r²SCAN gives GdB2 (P6/mmm) a cell volume per atom of 12.4 Å³/atom.
r²SCAN predicts that Cu2Sb-type manganese aluminum germanide (P4/nmm, no. 129) has a cell volume per atom of 14.8 Å³/atom. Experimentally, it has a volume of 15.15 Å³/atom (diffraction).
r²SCAN predicts that Ga11Si36C36SbN12 (Cm, no. 8) has a cell volume per atom of 10.6 Å³/atom.
r²SCAN gives PdCuH (P4/nmm, no. 129) a cell volume per atom of 9.9 Å³/atom.
r²SCAN predicts that La4Sc4BO11 (C2/m, no. 12) has a cell volume per atom of 14.0 Å³/atom.
r2SCAN+D4 predicts that Nb2Te (P21/m, no. 11) has a cell volume per atom of 21.2 Å³/atom.
r2SCAN+rVV10 gives Ag3SnTe3 (P21/c, no. 14) a cell volume per atom of 30.6 Å³/atom.
HSE predicts that TlAg16Al7B8O32 (I-4, no. 82) has a cell volume per atom of 11.1 Å³/atom.
r²SCAN predicts that Zr2CH (P3m1) has a cell volume per atom of 13.2 Å³/atom.
r2SCAN+rVV10 predicts that BaGdO3 (R-3c) has a cell volume per atom of 16.5 Å³/atom.
r²SCAN predicts that Nb4W5 (I4/mmm, no. 139) has a cell volume per atom of 16.7 Å³/atom.
r²SCAN predicts that Mo27C (I4/mmm, no. 139) (ISPIN = 1) has a cell volume per atom of 15.4 Å³/atom.
GGA-PBEsol gives Nb2Co3Ge (P63/mmc, no. 194) a cell volume per atom of 12.8 Å³/atom.
r2SCAN+rVV10 predicts that Cu3SbTe4 (I-42m) has a cell volume per atom of 27.5 Å³/atom.
r²SCAN gives Zr5TiN6 (Cmcm, no. 63) a cell volume per atom of 11.7 Å³/atom.
r2SCAN+rVV10 gives AgGa5O8 (F-43m, no. 216) a cell volume per atom of 10.8 Å³/atom.
r²SCAN predicts that K2Mg2ZnO4 (C2/c, no. 15) has a cell volume per atom of 14.6 Å³/atom.
r²SCAN predicts that Ba2GaN (Cmcm, no. 63) has a cell volume per atom of 28.4 Å³/atom.
r2SCAN+rVV10 predicts that Ru2FeSi (Fm-3m, no. 225) has a cell volume per atom of 12.6 Å³/atom.
HSEsol gives AgCuAl2Te4 (I-4, no. 82) a cell volume per atom of 28.2 Å³/atom.
r²SCAN gives Tl2SnO3 (Pnma) a cell volume per atom of 21.9 Å³/atom.
r2SCAN+rVV10 gives Zn3Sb2 (P42/nmc) a cell volume per atom of 24.2 Å³/atom.
r²SCAN predicts that Ni32Si32B (R3, no. 146) (ISPIN = 1) has a cell volume per atom of 11.1 Å³/atom.
GGA-PBEsol gives LiTa11Si24 (C2, no. 5) a cell volume per atom of 14.3 Å³/atom.